WC predicts that hexagonal intermetallic Hf3Pb (space group No. 194) has a DOS within ~0.4 eV of EF of 0.909 states/eV per atom.

r2SCAN meta-GGA predicts that a neutral Mg monovacancy (V_Mg) (8-fold site) in tetragonal ordered Ba0.75Sr0.25Mg (space group No. 123) (32-atom cell, from the pure elements) has a formation energy of 0.5 eV.

HSE06 hybrid DFT predicts that a thin (10-10)-oriented layer of intermetallic LaNi2Ga (about 11 Å thick (on the ordered crystal's own axes)) (remark: doubtful) has a DOS within ~0.2 eV of EF of 0.499 states/eV per atom.

r2SCAN+rVV10 gives the (001) surface of tetragonal zirconium nickel silicide (ZrNiSi) (space group No. 129) (12.7 Å film) a DOS within ~0.2 eV of EF of 0.517 states/eV per atom.

DFT (PBEsol) predicts that tetragonal intermetallic TaTi5Fe2 (space group No. 115) (remark: doubtful: the cell and its end members may not have kept one structure) has an energy relative to the composition-weighted average of Ta3Fe and Ti3Fe in their Pm-3n forms of -7.174 meV per atom.

vdW-DF-cx gives Co replacing Ti (Co_Ti) in 211 MAX phase Ti2AlC (1 in 16) a DOS within ~0.4 eV of EF of 0.521 states/eV per atom.

r2SCAN meta-GGA predicts that Mn replacing Mo (Mn_Mo) (4-fold site) in rhombohedral molybdenum ruthenium cobalt silicide (MoRuCoSi3) (space group No. 160) (1 in 6) has a DOS within ~0.4 eV of EF of 0.338 states/eV per atom.

SevenNet-l3i5 (machine-learned potential) gives Tl replacing Hg (Tl_Hg) in trigonal ordered Cd0.5Hg0.5Te (space group No. 156) (1 in 9) a ΔE_sub of 0.0 eV.

DFT (PBEsol) predicts that a neutral Sn interstitial (Sn_i) in tetragonal intermetallic CaIrSn3 (space group No. 107) (25-atom cell) has a DOS within ~0.4 eV of EF of 0.381 states/eV per atom.

r2SCAN+rVV10 gives V5FeC2 (space group Pmn21) an E_f of -0.3 eV per atom.

r2SCAN meta-GGA gives monoclinic Mg2Zn4S5N (space group No. 7) (far pair) a minimum distance between the two nitrogen atoms of 6.357 Å.

MS-B86bl predicts that monoclinic aluminum indium arsenide (AlIn8As9) (space group No. 8) (middle pair) (remark: doubtful: it includes the strain energy of another functional's geometry) has an energy change ΔE on forming the pair from isolated defects of -0.066 eV.

HISS+SOC gives a (110)-oriented double perovskite Ba2CaWO6 surface (space group No. 225) (5.9 Å film) a calculated smallest direct gap of 4.398 eV. As measured, bulk Ba2CaWO6 (I4/m) has a band gap of 3.6 eV (powder, diffuse reflectance).

DFT (PBEsol) gives BaRuP (space group P4/nmm) (remark: without LO-TO splitting) a highest phonon wavenumber at q = 0 (without LO–TO splitting) of 370 cm⁻¹.

r2SCAN meta-GGA predicts that the (110) surface of Sc2RuZn2 (space group I4/mmm) (4.5 Å film) has an average nearest-neighbour interatomic distance of 2.632 Å, a geometric slab thickness excluding atomic radii of 2.332 Å and a shortest interatomic contact of 2.623 Å.

HSE06 hybrid DFT predicts that Se substituting for N in HfMoN (space group P4/nmm) (1 in 8) has a ΔE_sub of 4.6 eV.

BEEF-vdW gives a (110)-oriented tetragonal intermetallic HfPd5In4 surface (space group No. 123) (4.7 Å film) a work function of 4.4 eV.

HSE12 predicts that N substituting for C (site 4 of 5) in Ta3NbC4 (space group R-3m) (12.5% N) has a DOS within ~0.4 eV of EF of 0.253 states/eV per atom.

MACE-MPA-0 (machine-learned potential) predicts that tetragonal intermetallic WPd3Cu2 (space group No. 123) has a B0 of 166 GPa.

optB88-vdW predicts that Co replacing Pd (Co_Pd) (site 2 of 4) in tetragonal intermetallic Pd9AgSn2 (space group No. 123) (1 in 18) (remark: doubtful: it includes the strain energy of another functional's geometry) has a ΔE_sub of 1.1 eV.

PET-OMAD-S (machine-learned potential) predicts that trigonal Sr2Ag2PBi (space group No. 156) (remark: without LO-TO splitting) has a highest phonon wavenumber at q = 0 (without LO–TO splitting) of 179 cm⁻¹.

DFT (PBEsol) predicts that a (110)-oriented triclinic KHSeO3 surface (space group No. 2) (10.0 Å film) has an ionization potential of 6.5 eV.

DFT (PBEsol) predicts that the (10-11) surface of rhombohedral tin bismuth phosphide (Sn4Bi2P) (space group No. 166) (7.4 Å film) (remark: doubtful) has a DOS within ~0.2 eV of EF of 0.413 states/eV per atom.

r2SCAN meta-GGA gives a neutral In monovacancy (V_In) in tetragonal intermetallic Nb2Ru3In (space group No. 123) (24-atom cell, from the pure elements) a formation energy of 1.4 eV.

r2SCAN meta-GGA gives a thin (11-20)-oriented layer of magnesium palladium antimonide (Mg2Pd3Sb) (about 9 Å thick (on the ordered crystal's own axes), with Ca for the outermost Mg) a work function of 2.9 eV.

DFT (PBEsol) predicts that a neutral C monovacancy (V_C) in orthorhombic Cr3CAs (space group No. 63) (30-atom cell) (remark: not the ground state) has a mean outward displacement of first-shell atoms from the defect site of -0.085 Å and a maximum host-atom displacement Δr_max of 0.183 Å.

DFT (PBEsol) gives a (010)-oriented orthorhombic ordered W0.5Mo0.5 surface (space group No. 38) (4.4 Å film) a specific surface energy of 3.2 J/m^2.

DFT (PBEsol) gives neutral Al on the vanadium site (Al_V) (site 2 of 2) in hexagonal ordered V2In0.5Al0.5C (space group No. 187) (32-atom cell) a DOS within ~0.4 eV of EF of 0.559 states/eV per atom.

optB86b-vdW predicts that a nanosheet of monoclinic PdSeO3 (space group No. 12) (3 layers) has a calculated energy gap of 0.5 eV. As measured, PdSeO3 (P21/m) has an optical gap of 2.71 eV (nanostructure, 2 layers, UV-vis absorption).

PET-OMat-S (machine-learned potential) gives a (010)-oriented orthorhombic Pu surface (space group No. 70) (6.9 Å film) a specific surface energy of 1.6 J/m^2.

r2SCAN+D3(BJ)-ATM+SOC predicts that tetragonal lutetium silver telluride (LuAgTe2) (space group No. 113) (remark: doubtful: it includes the strain energy of another functional's geometry) has an E_f of -1.0 eV per atom.

r2SCAN meta-GGA predicts that trigonal ordered Hg0.25Zn0.75S0.25Te0.75 (space group No. 156) has an E_f of -0.5 eV per atom.